DFT results

According to PBE, ZnGa2GeN4 [Pmn21] has a V/N of 11.7 Å³ per atom.

At the r2SCAN+rVV10 level, iridarsenite (iridium diarsenide) shows a V/N of 17.5 Å³ per atom. As measured, IrAs2 (P21/c) has a volume of 17.34 Å³/atom (diffraction).

At the r2SCAN+U level, BaFe2PdO5 [Pmma] shows a V/N of 15.8 Å³ per atom.

At the r²SCAN level, Cs3CoS3 [Cmcm] shows a V/N of 38.4 Å³ per atom.

According to r2SCAN+rVV10, BiMgS2Cl [Pnma] has a V/N of 22.4 Å³ per atom.

At the PBE level, TaW2 [Fd-3m] shows a V/N of 17.5 Å³ per atom.

According to r²SCAN, Ba2BiScO6 [Fm-3m] has a V/N of 14.7 Å³ per atom.

At the r²SCAN level, La3FeSb5 [P6_3/mcm] shows a V/N of 27.8 Å³ per atom.

At the r²SCAN level, RbPt2S3 [P-3m1] shows a V/N of 24.7 Å³ per atom.

At the HSEsol level, Ga2SeS2 [Cc] shows a V/N of 22.3 Å³ per atom.

At the r²SCAN level, AcPtAl [P2_13] shows a V/N of 25.7 Å³ per atom.

According to r²SCAN, Ta4CoNi [I422] has a V/N of 15.4 Å³ per atom.

At the r2SCAN0 level, Cs2LiLuCl6 [Fm-3m] shows a V/N of 28.1 Å³ per atom.

According to r2SCAN+D4, CH3NCl5 [P-3m1] has a V/N of 21.1 Å³ per atom.

According to r²SCAN, Na2MnF4 [Pbam] has a V/N of 12.6 Å³ per atom.

According to r²SCAN, Li4AuAs2 [C2/m] has a V/N of 16.3 Å³ per atom.

At the r²SCAN level, Ag4NiO2F [R-3m] shows a V/N of 12.9 Å³ per atom.

According to r2SCAN+rVV10, BeAlB [F-43m] has a V/N of 10.1 Å³ per atom.

According to r2SCAN+U, Zn2Fe3O8 [R-3m] has a V/N of 10.8 Å³ per atom.

At the r2SCAN+U level, LiCuVF7 [C2] shows a V/N of 11.2 Å³ per atom.

At the r2SCAN+rVV10 level, La2NiBi [Pnma] shows a V/N of 28.7 Å³ per atom.

At the r²SCAN level, InSnBi7 [R-3m] shows a V/N of 37.0 Å³ per atom.

At the r²SCAN level, Ba7Al13 [P-3m1] shows a V/N of 27.3 Å³ per atom. As measured, Ba7Al13 (P-3m1) has a volume of 27.82 Å³/atom (293 K, diffraction).

According to r2SCAN+U, Cs4NiO2Br3 [P2_1/m] has a V/N of 37.0 Å³ per atom.